DFT results

elpasolite Cs$_2$NaScF$_6$ in No. 225 by r2SCAN meta-GGA => r2SCAN electronic dielectric constant 2.30
Ta$_6$TeSe$_2$ in No. 12 by r2SCAN+rVV10 => E$_f$ -0.4 eV atom⁻¹
RbNaBe2F6 in P-1 by r2SCAN meta-GGA => magnetic moment 0.0 Bohr magnetons per atom
Rb$_2$Mg(CO$_3$)$_2$ in No. 166 by r2SCAN+rVV10 => rigidity modulus 25 GPa, E-modulus 66 GPa
sodium hexabromorhenate in No. 225 by r2SCAN+rVV10 => maximum atomic magnetic moment μ$_{max}$ 1.94 Bohr magnetons, magnetization 0.00 T, min(E$_{non}$-FM) − E$_{FM}$ -29 meV per magnetic atom
NaNiTiO4 in P21/m by r2SCAN meta-GGA => E-modulus 97 GPa
Bi$_3$IrS$_6$ in No. 146 by vdW-DF3-opt2 => magnetic moment 0.0 Bohr magnetons per atom
NaSrCuC$_4$ in No. 8 by r2SCAN meta-GGA => magnetic moment 0.0 Bohr magnetons per atom
MgCuAs in No. 146 by r2SCAN meta-GGA => volume 19 Å³ per atom; vs experimental value: MgCuAs (P4/nmm): volume 16.31 Å³/atom (diffraction)
K$_2$V$_4$O$_{11}$ in No. 12 by r2SCAN+rVV10 => volume 13 Å³ per atom
iron(II) niobate in No. 12 by r2SCAN+U => magnetic moment 0.0 Bohr magnetons per atom
MnVI$_6$ in No. 43 by r2SCAN+rVV10 => ρ$_{calc}$ 5.19 g cm⁻³, E$_{compound}$ − E$_{competing}$ phases 22 meV per atom, cohesive energy per atom 2.77 eV atom⁻¹, density of states at the Fermi energy 0.47 per eV per atom
Ti$_3$Cd$_5$B$_4$ in No. 187 by r2SCAN meta-GGA => volume 14 Å³ per atom
YBiTe$_3$ in No. 160 by r2SCAN+rVV10 => magnetic moment 0.0 Bohr magnetons per atom
WF3 in Fd-3m by r2SCAN+U+rVV10 => magnetic moment 0.0 Bohr magnetons per atom
Mg2IrP in P63/mmc by DFT (PBE) => magnetic moment 0.0 Bohr magnetons per atom
Y$_2$CdSeS$_3$ in No. 166 by HSE06 hybrid DFT => theoretical minimum vertical gap between the valence and conduction bands 1.83 eV
BaSrCu$_4$O$_4$ in No. 119 by r2SCAN meta-GGA => volume 16 Å³ per atom
NaReO4 in I41/amd by r2SCAN meta-GGA => ρ$_{calc}$ 4.92 g cm⁻³, cohesive energy per atom 5.29 eV atom⁻¹; vs experimental value: NaReO4 (I41/a): density 5.39 g/cm³
Pd$_2$ZrGa in No. 194 by DFT (PBE) => rigidity modulus 45.1 GPa, E-modulus 123 GPa
CuAl2-type chromium diantimonide in No. 140 by DFT (PBE) => E$_f$ 0.2 eV atom⁻¹
InTaF$_6$ in No. 148 by r2SCAN+U => volume 19 Å³ per atom
TlCrSe$_2$ in No. 160 by HSE06 hybrid DFT => volume 24 Å³ per atom
HfCoZnAl$_4$ in No. 123 by r2SCAN meta-GGA => rigidity modulus 87 GPa, E-modulus 212 GPa
Mn$_4$Al in No. 11 by r2SCAN meta-GGA => volume 14 Å³ per atom
(PH$_3$F)(BF$_4$) in No. 146 by HSE06+D3 => volume 11 Å³ per atom
AgInI$_2$ in No. 140 by r2SCAN+rVV10 => ρ$_{calc}$ 6.09 g cm⁻³, E$_{compound}$ − E$_{competing}$ phases 52 meV per atom, cohesive energy per atom 2.57 eV atom⁻¹
Cs$_2$CdPdBr$_6$ in No. 225 by r2SCAN meta-GGA => maximum atomic magnetic moment μ$_{max}$ 0.96 Bohr magnetons, magnetization 0.00 T, magnitude of the spin polarisation P at the Fermi energy 0.0 %, min(E$_{non}$-FM) − E$_{FM}$ -107 meV per magnetic atom
TiVO$_2$ in No. 166, spin polarization neglected by DFT (PBE) => volume 9 Å³ per atom
Ca$_2$Y$_2$S$_5$ in No. 38 by r2SCAN+rVV10 => relative mass loss Δm/m$_0$ for the first S removal step 3.4 %
Tl$_2$SbF$_5$ in No. 63 by r2SCAN meta-GGA => ρ$_{calc}$ 6.92 g cm⁻³, E$_{compound}$ − E$_{competing}$ phases -24 meV per atom, cohesive energy per atom 3.64 eV atom⁻¹
carbon in No. 227 by r2SCAN meta-GGA => volume 6 Å³ per atom; vs experimental value: volume 5.67 Å³/atom (313 K, diffraction)